DFT results

Ag2ZnSnS2Te2 (Fmm2) was studied in PET-OMAD-S (machine-learned potential), where its compression modulus equals 52 GPa.
Within DFT-HSE06, Ba4SrTe5 (R-3m) (+2.4% uniaxial strain along [0001]) is found to have a ⟨ε⊥⟩ of -0.747 %.
Within PET-MAD-S 1.6 (machine-learned potential), Lu2Se3 (R-3c) is found to have a lowest zone-center optical phonon frequency (negative if imaginary) of 58.61 cm⁻¹, a direction-averaged lattice contribution to the thermal conductivity at 300 K of 3.417 W m-1 K-1, an in-plane (⊥ c) lattice thermal conductivity at 300 K of 3.056 W m-1 K-1, a lattice thermal conductivity parallel to c (300 K) of 4.139 W m-1 K-1 and an isotopically pure lattice thermal conductivity κ_pure at 300 K, averaged over x, y and z of 3.445 W m-1 K-1.
CaN2Cl2 (C2/m) ((001) in-plane biaxial strain of +2.4%, no out-of-plane cell relaxation) was studied in r2SCAN+rVV10, where its E(ε) − E(0) equals 3.526 meV atom⁻¹ and its mean in-plane normal stress in the tension-positive convention equals 0.886 GPa.
ZrPt2S5Se (Cm) was studied in DSH, where its calculated minimum direct band gap equals 1.476 eV.
Na3TaS4 (I-42m) was studied in SevenNet-0 (machine-learned potential), where its compression modulus equals 22 GPa.
Within DFT-r2SCAN, CoTe5 (P2/m) (at p = 3 GPa) is found to have a lowest zone-center optical phonon frequency (negative if imaginary) of -42.19 cm⁻¹.
ordered Hg0.5Mg0.5C2N2S2 (I-4) was studied in DFT-PBEsol, where its orientationally averaged effective hole mass (harmonic average) equals 3.345 m₀, its Hill shear modulus equals 3.06 GPa, its Young's modulus (Voigt–Reuss–Hill average) equals 7.54 GPa, its elastic constant C11 equals 19.81 GPa and its elastic constant C12 equals 2.16 GPa.
ordered Sn0.125Ge0.125Si0.75 (R3m) was studied in DFT (LDA) (remark: doubtful: it includes the strain energy of another functional's geometry), where its ΔHf equals 0.07 eV/atom.
HfZr2B6 (P6/mmm) was studied in DFT-PBEsol, where its ΔHf equals -1.08 eV/atom.
Within HSE12s, Ti2V3Cr (R-3m) is found to have a calculated E_gap of 0.00 eV.
CaSiP2 (I-42d) was studied in DFT (LDA), where its mean high-frequency relative permittivity equals 10.09 and its n∞ (orientational average) equals 3.177.
Within DFT-PBEsol, SrZn2AlSi (Imm2) is found to have a compression modulus of 68 GPa.
ordered CaSn2Se0.5S2.5 (Cmmm) was studied in PET-OMat-S (machine-learned potential), where its volume equals 25.1 Å³ per atom.
Measurements on MnGe (P213) find an ordered moment of 1.81 μB (for Mn, in a model of a helix of constant moment, at 1.8 K, by neutron diffraction, on a powder). B20 MnGe was studied in HISS, where its mean density of states in a window of roughly ±0.2 eV centred on EF equals 0.294 states/eV per atom, its spin polarization near the Fermi level equals -9.02 % and its highest spin moment of any atom equals 4.270 μB.
VSi2 (Fddd) (-1.5% biaxial strain in the (100) plane) was studied in SevenNet-l3i5 (machine-learned potential), where its E(ε) − E(0) equals 5.401 meV atom⁻¹ and its mean in-plane normal stress in the tension-positive convention equals -4.564 GPa.
Within MACE-MPA-0 (machine-learned potential), SnPd2Cu (Fm-3m) is found to have a volume of 15.8 Å³ per atom.
Within DFT-r2SCAN, InAl3N3P (Pm) (-2.25% biaxial strain in the (001) plane, other dimensions held) is found to have an E(ε) − E(0) of 16.89 meV atom⁻¹ and a mean in-plane normal stress in the tension-positive convention of -8.952 GPa.
Within DFT-PBEsol, Rb2KTlCl4 (P2/m) (on the lattice of Rb2KTlBr4) (remark: without LO-TO splitting) is found to have a top zone-centre optical mode of 127 cm⁻¹.
Zr2CuB2 (Cmmm) was studied in DFT-PBEsol, where its lowest zone-center optical phonon frequency (negative if imaginary) equals 162.4 cm⁻¹, its dimensionless electron–phonon coupling λel-ph equals 0.410 and its electronic MFP λe (T = 300 K) equals 6.029 nm.
AcLaTl2Se4 (P2/m) was studied in HSE12s, where its calculated E_gap equals 2.22 eV.
LaZnSbN (R3m) was studied in BLYP, where its calculated E_gap equals 0.00 eV.
Cs2LiAg3F6 (C2) was studied in DFT-PBEsol, where its effective mass of electrons equals 0.50 m₀.
Experimentally, FePt (P4/mmm) has a saturation moment per atom of 1.7 μB (magnetization). FePt (P4/nmm) was studied in DFT (LDA), where its magnetic moment equals 1.42 μB/atom.
ordered Nb0.5Ta0.5Mo2 (Cmmm) was studied in DFT-HSE06, where its volume equals 16.1 Å³ per atom.
Within DFT-PBEsol, ZrZnGa2 (P4/mmm) (at p = 1.5 GPa) (remark: without LO-TO splitting) is found to have a top zone-centre optical mode of 249 cm⁻¹.
ordered Ge0.125Si0.875 (Cmm2) was studied in DFT-r2SCAN, where its compression modulus equals 86 GPa.
Within DFT-r2SCAN, RuNi2Ga3 (P4/mmm) is found to have a mean density of states in a window of roughly ±0.2 eV centred on EF of 0.349 states/eV per atom.
ordered In0.5Ga0.5Te (P4/mmm) (at p = 3 GPa) was studied in r2SCAN+rVV10, where its mean density of states in a window of roughly ±0.2 eV centred on EF equals 0.414 states/eV per atom.
Within DFT-HSE06, SrPd2In (P63/mmc) (-0.5% uniaxial strain along [11-20]) (remark: without LO-TO splitting) is found to have a top zone-centre optical mode of 180 cm⁻¹.
Sc2FeCuCo4C2 (I4/mmm) was studied in DFT (LDA), where its mean density of states in a window of roughly ±0.2 eV centred on EF equals 0.598 states/eV per atom.
Experimentally, Y2S3 (monoclinic, P21/m) has a band gap of 2.58 eV. Within M08-HX, Y2S3 (C2/m) is found to have a calculated E_gap of 4.80 eV.